AgNiAsCl (R3m) | PBE | electronic DOS in a window of about ±0.2 eV centered on the Fermi energy: 0.750 states/eV per atom | mean magnitude of the group velocity on the Fermi surface: 2.407 10⁵ m/s
hexagonal close-packed nickel | r2SCAN | electronic DOS in a window of about ±0.2 eV centered on the Fermi energy: 1.706 states/eV per atom | electron spin polarization in an energy window around EF: -83.27 % | maximum local spin moment: 0.773 μ_B [lab value: Ni (Fm-3m): ordered moment = 0.6 μB (for Ni, reduced to saturation at 0 K)]
LuRu5 (P6/mmm) | r2SCAN | electronic DOS in a window of about ±0.2 eV centered on the Fermi energy: 0.965 states/eV per atom | electron spin polarization in an energy window around EF: -1.23 % | maximum local spin moment: 1.209 μ_B
ordered Ta0.6Nb0.4C (R-3m) | revPBE | electronic DOS in a window of about ±0.2 eV centered on the Fermi energy: 0.336 states/eV per atom
MoAlN2 (P-3m1) | revTPSS | electronic DOS in a window of about ±0.2 eV centered on the Fermi energy: 0.286 states/eV per atom | mean magnitude of the group velocity on the Fermi surface: 6.342 10⁵ m/s
full-Heusler Fe2MnGe | PBE (remark: not the ground state) | electronic DOS in a window of about ±0.2 eV centered on the Fermi energy: 1.036 states/eV per atom | mean magnitude of the group velocity on the Fermi surface: 1.345 10⁵ m/s | electron spin polarization in an energy window around EF: 94.29 % | maximum local spin moment: 2.539 μ_B
MoNbHf2N4 (P3m1) | PBE | electronic DOS in a window of about ±0.2 eV centered on the Fermi energy: 0.483 states/eV per atom
AlGaO3 (Pm-3m) | LDA | electronic DOS in a window of about ±0.2 eV centered on the Fermi energy: 0.443 states/eV per atom